DFT results

Ca2IrBiO6 (space group R-3) / MACE-MPA-0 (machine-learned potential) / formation energy -1.91 eV/atom
NiPtCoFe<sub>3</sub> (space group P4mm) / DFT-r2SCAN (remark: doubtful: it includes the strain energy of another functional's geometry) / formation energy -0.15 eV/atom
NbHf<sub>3</sub>CN<sub>3</sub> (space group Amm2) / TM / formation energy -1.56 eV/atom
GaPd<sub>2</sub> (space group C2/m) / optB86b-vdW (remark: doubtful: it includes the strain energy of another functional's geometry) / formation energy -0.58 eV/atom; vs experiment: GaPd2 (Pnma): formation enthalpy -193.2 kJ/mol (powder, direct synthesis calorimetry)
Sr2PdH4 (space group I4/mmm) / DFT (LDA) / formation energy -0.66 eV/atom
PbZn<sub>2</sub>Au (space group P4/mmm) / SCAN / formation energy 0.03 eV/atom
Nb<sub>4</sub>O<sub>5</sub> (space group I4/m) / RPA@r2SCAN / formation energy -2.07 eV/atom
Cd<sub>4</sub>As<sub>3</sub>P<sub>5</sub> (space group P1) / DFT (LDA) (remark: doubtful: it includes the strain energy of another functional's geometry) / formation energy -0.01 eV/atom
SnHf<sub>4</sub>Se<sub>5</sub>Te<sub>5</sub> (space group P3m1) / DFT-HSE06 (remark: doubtful: it includes the strain energy of another functional's geometry) / formation energy -1.05 eV/atom
Sr2Au6In (space group Fm-3m) / TPSS (remark: doubtful: it includes the strain energy of another functional's geometry) / formation energy -0.44 eV/atom
Cu<sub>3</sub>PtMg<sub>4</sub> (space group P4/mmm) / DFT (LDA) (remark: doubtful: it includes the strain energy of another functional's geometry) / formation energy -0.27 eV/atom
Sn<sub>4</sub>CuAuNi<sub>2</sub> (space group P-3m1) / DFT-HSE06 / formation energy -0.20 eV/atom
AlIn<sub>3</sub>P<sub>3</sub>Sb (space group Pm) / PET-OMAD-S (machine-learned potential) / formation energy -0.19 eV/atom
Cu<sub>5</sub>Al (space group P2/m) / DFT-r2SCAN (remark: doubtful: it includes the strain energy of another functional's geometry) / formation energy -0.10 eV/atom
Al<sub>2</sub>W<sub>5</sub>C<sub>3</sub> (space group R-3m) / DFT-PBEsol / formation energy 0.05 eV/atom
Cu<sub>3</sub>Ag<sub>4</sub>Co (space group P3m1) / SCAN+rVV10 (remark: doubtful: it includes the strain energy of another functional's geometry) / formation energy 0.18 eV/atom
PtCrF<sub>6</sub> (space group P-1), FM ordering / DFT-PBEsol / formation energy -1.83 eV/atom
Hf3ZrC2Te2 (space group P3m1) / MS-B86bl / formation energy -0.92 eV/atom
BiZnNa (space group P4/nmm) / DFT (LDA) / formation energy -0.15 eV/atom
PdPt<sub>3</sub>Fe<sub>4</sub> (space group Pmmm) / AM05 (remark: doubtful: it includes the strain energy of another functional's geometry) / formation energy -0.15 eV/atom
CaTiSeO6 (space group P-31c) / LAK (remark: doubtful: it includes the strain energy of another functional's geometry) / formation energy -2.28 eV/atom
W<sub>2</sub>TiHfSi<sub>4</sub> (space group Pmmm) / optB88-vdW (remark: doubtful: it includes the strain energy of another functional's geometry) / formation energy -0.05 eV/atom
LaKSSe (space group R3m) / DFT-PBEsol / formation energy -1.86 eV/atom
Al<sub>4</sub>Au<sub>2</sub>Sc<sub>3</sub> (space group C2/m) / SevenNet-0 (machine-learned potential) / formation energy -0.65 eV/atom
GaNiLa<sub>2</sub>O<sub>6</sub> (space group C2/m), FM ordering / DFT-HSE06 (remark: doubtful: it includes the strain energy of another functional's geometry) / formation energy -2.61 eV/atom
PdNiPt<sub>2</sub>Zr<sub>4</sub> (space group P1), 56% unlike-species pairs, P1 ordering / r2SCAN+rVV10 (remark: doubtful: it includes the strain energy of another functional's geometry) / formation energy -0.87 eV/atom
V4Al (space group Fmmm) / PET-OMat-S (machine-learned potential) / formation energy -0.08 eV/atom
Sn<sub>3</sub>In<sub>3</sub>Ir<sub>4</sub> (space group P2/m) / SCAN (remark: doubtful: it includes the strain energy of another functional's geometry) / formation energy -0.19 eV/atom
Zn<sub>3</sub>Ni<sub>4</sub>Fe (space group P4/mmm) / DFT-r2SCAN (remark: doubtful: it includes the strain energy of another functional's geometry) / formation energy -0.19 eV/atom
Zr<sub>2</sub>Al<sub>2</sub>Se<sub>3</sub>S<sub>3</sub> (space group Pm) / DFT-PBEsol / formation energy -1.11 eV/atom
Ti2RuNiBi2 (space group I-42d) / DFT-r2SCAN / formation energy -0.36 eV/atom
Pt<sub>2</sub>SnSSe<sub>5</sub> (space group P3m1) / r2SCAN-L (remark: doubtful: it includes the strain energy of another functional's geometry) / formation energy -0.39 eV/atom